First-principles data

When LaAl6 (No. 221) is calculated with LDA, the softest optical mode frequency at q = 0 (negative if unstable) is -103.2 1/cm.
We ran PET-OMat-S+D3(BJ) (machine-learned potential) on ordered Ba0.5Sr0.5HfO3 (No. 123) (ordered P4/mmm structure with 33% unlike-atom pairs) and found that its average volume per atom is 14 Å³ per atom.
We ran GFN1-xTB (tight binding) on GeSi2N4 (No. 6) (+0.8% axial strain in the [001] direction) and found that its theoretical energy band gap is 3.6 eV.
When Mn6IrPt (No. 187) (biaxially strained by +1% in the (0001) plane) is calculated with LDA, the electronic density of states at the Fermi level N(EF) is 0.734 states/eV per atom.
We ran SevenNet-0 (machine-learned potential) on Sr3ZrTi2O9 (No. 164) and found that its softest optical mode frequency at q = 0 (negative if unstable) is -63.34 1/cm.
When LaNiZn (No. 189) is calculated with PET-OMat-S (machine-learned potential), the average volume per atom is 20 Å³ per atom.
When WMo2 (No. 164) (+3% axial strain in the [0001] direction) is calculated with r²SCAN (remark: doubtful), the strain energy Es is 11.98 meV atom⁻¹.
When MgCdZnO3 (No. 156) (-0.75% axial strain in the [1-100] direction) is calculated with PBE, the softest optical mode frequency at q = 0 (negative if unstable) is 94.49 1/cm.
We ran PBEsol on SnWO5 (No. 6) and found that its enthalpy of formation is -1.9 eV atom⁻¹.
We ran PET-OMat-S (machine-learned potential) on FeNi2 (No. 65) (+1.5% biaxial strain parallel to (100), zero out-of-plane strain) and found that its strain energy Es is 5.910 meV atom⁻¹ and its average in-plane normal stress (+ tensile, − compressive) is 5.553 GPa.
When Li2NbBiO6 (No. 146) is calculated with PBE (remark: doubtful: it includes the strain energy of another functional's geometry), the enthalpy of formation is -1.8 eV atom⁻¹.
We ran PET-OMat-S (machine-learned potential) on ordered Hf0.5Ti0.5N (No. 59) (biaxially strained by +3% in the (001) plane) and found that its strain energy Es is 29.24 meV atom⁻¹ and its average in-plane normal stress (+ tensile, − compressive) is 13.96 GPa.
We ran SevenNet-0 (machine-learned potential) on HfTaV4N6 (No. 156) (biaxially strained by -2.4% in the (10-10) plane) and found that its average volume per atom is 9 Å³ per atom.
Experimentally, Ti (P63/mmc) has a bulk modulus of 109.4 GPa (isothermal, piston-cylinder compression). When alpha-titanium (No. 194) is calculated with r²SCAN, the compression modulus is 118 GPa.
As measured, unstrained Ni3Fe (Pm-3m) has a saturation moment per atom of 1.183 μB (magnetic induction). We ran PBEsol on L12 Ni3Fe (Pm-3m) (+1% biaxial strain in the (001) plane) and found that its magnetic moment per atom is 1.2 μ_B/atom.
When Al3P2Sb (No. 156) is calculated with PBEsol, the average volume per atom is 23 Å³ per atom.
When Ba2BiPbO6 (No. 12) is calculated with SevenNet-l3i5 (machine-learned potential), the average volume per atom is 17 Å³ per atom.
When In3PAsSb (No. 156) is calculated with PBEsol (remark: without LO-TO splitting), the highest phonon wavenumber at q = 0 (without LO–TO splitting) is 298 1/cm.
We ran r2SCAN+rVV10 on ordered InOCl0.5Br0.5 (No. 25) (remark: doubtful: it includes the strain energy of another functional's geometry) and found that its enthalpy of formation is -1.7 eV atom⁻¹.
We ran PBEsol0 on a 2D sheet of As6SSe4Te4 (lattice parameters set to Sb6SSe4Te4 values) (remark: doubtful: a control may not isolate what it is meant to, or may not be quite as described) and found that its theoretical energy band gap is 2.0 eV.
When In4Al2P3Sb3 (No. 156) (+1.5% axial strain in the [0001] direction) is calculated with PBE, the strain energy Es is 1.795 meV atom⁻¹ and the uniaxial tensile stress (negative in compression) is 1.311 GPa.
We ran PBEsol on Ti2TaVSi4 (Pmmm) (-0.75% uniaxial strain along [010]) and found that its average volume per atom is 14 Å³ per atom.
We ran PBEsol on Zr3Al3C5 (No. 194) (biaxially strained by -1.5% in the (10-10) plane) and found that its density of states N(E) averaged over approximately EF ± 0.4 eV is 0.095 states/eV per atom, its strain energy Es is 8.083 meV atom⁻¹ and its average in-plane normal stress (+ tensile, − compressive) is -7.025 GPa.
When ordered NiGe0.5Si0.5 (No. 11) (biaxially strained by -1% in the (001) plane) is calculated with PBEsol, the density of states N(E) averaged over approximately EF ± 0.2 eV is 0.278 states/eV per atom and the average in-plane normal stress (+ tensile, − compressive) is -2.933 GPa.